DFT results

With PBE+D3(BJ), we obtain for a bismuth atom occupying a selenium lattice site (BiSe) (next to 3 Ta) in tantalum molybdenum selenide TaMoSe₄ (space group P6̄m2, hexagonal) (1 out of 16) a density of electronic states g(E) within roughly 0.4 eV on either side of the Fermi level of 0.307 states/eV per atom.

Calculations on vacancy-ordered double perovskite rubidium hexachlorotellurate with r2SCAN yield a unit cell dimension a of 10.28 Å, a density ρ of 3.124 g/cm³, a mean nearest-neighbour distance of 2.788 Å and a closest atom–atom distance of 2.546 Å. In the lab, it shows a = 10.25 Å (K2PtCl6 type (J1_1)) and a density of 3.144 g/cm³ (K2PtCl6 type, 298 K, under toluene, pycnometry).

With PBEsol, we obtain for FeTeO₄F (space group C2/c, monoclinic) (remark: not the ground state) an elastic-constant Debye temperature T_D of 334.9 K.

With r2SCAN, we obtain for a neutral missing niobium atom (VNb) in Nb₂CN (space group Imm2, orthorhombic) (32-atom simulation cell) a density of electronic states g(E) within roughly 0.4 eV on either side of the Fermi level of 0.436 states/eV per atom.

Calculations on an atomically thin sheet of indium gallium selenide InGaSe₂ (space group R3m, rhombohedral) (2-layer stack) with PBE+D3(BJ) yield a calculated lowest direct band-gap energy E_dir of 1.097 eV.

With LDA, we obtain for a (100)-oriented surface of layered perovskite KLaTiO₄ (film thickness 7.6 Å) a VBM depth below vacuum of 4.9 eV.

Calculations on the hafnium niobium carbide Hf₃NbC₄ (space group R3̄m, rhombohedral) with PBE yield a unit cell dimension a of 3.257 Å, a cell parameter along the c axis of 31.93 Å, a density ρ of 11.49 g/cm³, a mean nearest-neighbour distance of 2.294 Å and a closest atom–atom distance of 2.269 Å.

Calculations on 2H-WSSe with vdW-DF-cx yield a calculated bandgap of 0.9 eV. Experimentally, WSSe (P3m1) has an optical gap of 1.89 eV (film, 1 layer, 4 K, reflectance contrast and photoluminescence).

Calculations on HfGeSi₂O₈ (space group P2₁, monoclinic) with PBEsol (remark: doubtful) yield a hole conductivity effective mass (directional harmonic mean) of 8.217 m_e.

With MS2, we obtain for a bismuth atom occupying a sulfur lattice site (BiS) in TiPtS₂Se₂ (space group P3̄m1, trigonal) (1 out of 8) a density of electronic states g(E) within roughly 0.4 eV on either side of the Fermi level of 0.311 states/eV per atom.

Calculations on an atomically thin sheet of SnSSe (space group C2/m, monoclinic) (1-layer-thick film) with r2SCAN+D3(BJ) yield a hole conductivity effective mass (directional harmonic mean) of 0.502 m_e.

With LDA, we obtain for the tantalum iridium silicide TaIrSi (space group Pnma, orthorhombic) a density of electronic states g(E) within roughly 0.4 eV on either side of the Fermi level of 0.332 states/eV per atom.